Calculated properties

At the GFN1-xTB (tight binding) level, indium(III) phosphide in P63/mmc shows a mean atomic volume of 20.6 A^3/atom. In experiments on InP (F-43m), the volume is 25.03 Å³/atom (diffraction).